{"formula": "SrRuCuO5", "sg": "C2/c", "xc": "r²SCAN", "electronic DOS in a window of about ±0.4 eV centered on the Fermi energy [states/eV per atom]": 0.652}
{"formula": "rhombohedral BaBiO3", "sg": "No. 148", "case": "substitutional Ta on the Ba site, substitution level 1/8", "xc": "HSE", "calculated widest band gap in the vicinity of the Fermi level [eV]": 0.543, "calculated E_gap (HOMO-LUMO) [eV]": 0.000}
{"formula": "CaZnHf2N4", "sg": "No. 63", "case": "substitutional In on the Zn site, substitution level 1/4", "xc": "HSE", "calculated widest band gap in the vicinity of the Fermi level [eV]": 1.345, "calculated E_gap (HOMO-LUMO) [eV]": 0.000}
{"formula": "Y3Ru2Zn", "sg": "P4/mmm", "case": "(101) surface, 12.9 Å film", "xc": "GAM", "remark": "doubtful: it includes the strain energy of another functional's geometry", "E_surf [J/m^2]": 1.82}
{"formula": "orthorhombic perovskite CdSnO3", "case": "substitutional Ta on the Sn site, 25% Ta doping", "xc": "HSE", "calculated widest band gap in the vicinity of the Fermi level [eV]": 2.651, "calculated E_gap (HOMO-LUMO) [eV]": 0.000, "expt.": "undoped CdSnO3 (Pnma): band gap 3.0 eV (powder)"}
{"formula": "(110)-oriented Cu2HgSiS2Se2 surface", "sg": "No. 42", "case": "13.9 Å thick", "xc": "r²SCAN", "E_surf [J/m^2]": 0.54}
{"formula": "HfTe3", "sg": "No. 11", "case": "substitutional Nb on the Hf site, substitution level 1/8", "xc": "optB88-vdW", "electronic DOS in a window of about ±0.4 eV centered on the Fermi energy [states/eV per atom]": 0.314}
{"formula": "(100)-oriented BaPtNiAl5 surface", "sg": "No. 44", "case": "8.2 Å thick", "xc": "r²SCAN", "work function φ [eV]": 3.82}
{"formula": "PtNi3CuAl3", "sg": "No. 99", "case": "substitutional Rh on the Pt site, substitution level 1/4", "xc": "r²SCAN", "electronic DOS in a window of about ±0.4 eV centered on the Fermi energy [states/eV per atom]": 0.422}
{"formula": "MoSiGe", "sg": "No. 65", "xc": "HSE", "electronic DOS in a window of about ±0.4 eV centered on the Fermi energy [states/eV per atom]": 0.074}
{"formula": "(110)-oriented NbPdGa surface", "sg": "No. 107", "case": "6.1 Å thick", "xc": "HISS", "work function φ [eV]": 4.35}
{"formula": "Na2SrPbCl6", "sg": "R3", "case": "neutral H interstitial, 40-atom cell", "xc": "r2SCAN+rVV10", "total spin magnetic moment of the cell [μ_B]": 1, "largest local spin magnetic moment μ_spin [μ_B]": 0.343}
{"formula": "MnFeAl12", "sg": "Amm2", "case": "neutral H interstitial, 28-atom cell, from the pure elements", "xc": "r²SCAN", "E_form [eV]": 0.39}
{"formula": "Mn2Fe3Ge3", "sg": "No. 166", "xc": "PET-OMat-S (machine-learned potential)", "polycrystalline shear wave velocity [km s⁻¹]": 3.261, "Debye temperature from elastic constants [K]": 478.4}
{"formula": "Pt2CuAl", "sg": "No. 123", "case": "substitutional Rh on the Cu site, substitution level 1/8", "xc": "r2SCAN+D3(BJ)+SOC", "electronic DOS in a window of about ±0.4 eV centered on the Fermi energy [states/eV per atom]": 0.319}
{"formula": "MgCuAs", "sg": "No. 186", "xc": "HSE", "remark": "doubtful: it includes the strain energy of another functional's geometry", "ΔHf [eV/atom]": -0.44}
{"formula": "(101)-oriented Cr2Fe5 surface", "sg": "No. 139", "case": "8.4 Å thick", "xc": "r²SCAN", "remark": "doubtful", "average nearest-neighbour interatomic distance [Å]": 2.427, "film thickness measured between the outermost atomic centers [Å]": 7.976, "minimum atomic pair distance r_min [Å]": 2.298}
{"formula": "KVCl6", "sg": "No. 216", "case": "substitutional Mo on the vanadium site, substitution level 1/4", "xc": "B1WC", "remark": "doubtful", "calculated widest band gap in the vicinity of the Fermi level [eV]": 0.803, "calculated E_gap (HOMO-LUMO) [eV]": 0.803}
{"formula": "RbBeCl3", "sg": "Cmc21", "case": "neutral F interstitial, 30-atom cell", "xc": "CAM-B3LYP", "remark": "doubtful", "calculated widest band gap in the vicinity of the Fermi level [eV]": 5.373}
{"formula": "Mn2CoAl", "sg": "F-43m", "xc": "BEEF-vdW", "remark": "doubtful: the moment doesn't fit the electron count, so bands are partly filled on this k-mesh", "largest local spin magnetic moment μ_spin [μ_B]": 3.176}
{"formula": "Rb2K2ZnP2", "sg": "No. 160", "xc": "PET-MAD-S 1.6 (machine-learned potential)", "Hill-averaged shear modulus GH [GPa]": 8.07, "VRH-averaged elastic modulus E [GPa]": 21.05, "frequency of the highest optical mode at Γ in the computed cell [cm-1]": 418.9, "enthalpy of mixing ΔH_mix from the R-3m end members K4ZnP2 and Rb4ZnP2 [meV atom⁻¹]": 5.300, "Voigt-Reuss-Hill Poisson ratio ν_VRH": 0.304, "polycrystalline P-wave velocity [km s⁻¹]": 3.408}
{"formula": "CaIn2TiO6", "sg": "R3", "case": "neutral Ti vacancy, 40-atom cell", "xc": "r2SCAN+D3(BJ)", "total spin magnetic moment of the cell [μ_B]": 4, "largest local spin magnetic moment μ_spin [μ_B]": 0.595}
{"formula": "CdBr2", "case": "2D sheet", "xc": "HSE12s", "E_vac − E_CBM [eV]": 3.60}
{"formula": "Mg3TiRh4", "sg": "No. 166", "xc": "PET-OMAD-S (machine-learned potential)", "ΔHf [eV/atom]": -0.62}
{"formula": "TaS2", "sg": "C2/m", "xc": "rev-vdW-DF2", "electronic DOS in a window of about ±0.4 eV centered on the Fermi energy [states/eV per atom]": 0.485}
{"formula": "InSiS3", "sg": "No. 162", "case": "2D sheet, 3-layer-thick film", "xc": "LDA", "E_vac − E_CBM [eV]": 4.99}
{"formula": "(001)-oriented K2TiBr4I2 surface", "sg": "No. 12", "case": "12.5 Å thick", "xc": "HSE", "E_vac − E_CBM [eV]": 4.25}
{"formula": "(100)-oriented SnGeTe2 surface", "sg": "No. 43", "case": "10.8 Å thick", "xc": "GGA-PBEsol", "remark": "doubtful: the gap is so narrow that the bands may be crossed or inverted", "calculated band-gap energy [eV]": 0.05}
{"formula": "Ag4SnSe5", "sg": "I4/m", "case": "neutral Ag-on-Sn antisite, 40-atom cell", "xc": "r²SCAN", "electronic DOS in a window of about ±0.4 eV centered on the Fermi energy [states/eV per atom]": 0.435}
{"formula": "ZnP2O4H4", "sg": "Pmma", "case": "neutral Zn vacancy, 44-atom cell", "xc": "r2SCAN+D3(BJ)", "total spin magnetic moment of the cell [μ_B]": 2, "largest local spin magnetic moment μ_spin [μ_B]": 0.315}
{"formula": "Nb3In", "sg": "Pm-3n", "xc": "BEEF-vdW", "electronic DOS in a window of about ±0.4 eV centered on the Fermi energy [states/eV per atom]": 1.337}
{"formula": "MgZrRhIn", "sg": "No. 216", "xc": "PET-MAD-S 1.6 (machine-learned potential)", "Hill-averaged shear modulus GH [GPa]": 39.84, "VRH-averaged elastic modulus E [GPa]": 107.3, "single-crystal elastic constant C11 [GPa]": 142.1, "single-crystal elastic constant C12 [GPa]": 103.1, "single-crystal elastic constant C44 [GPa]": 63.99, "Voigt-Reuss-Hill Poisson ratio ν_VRH": 0.346}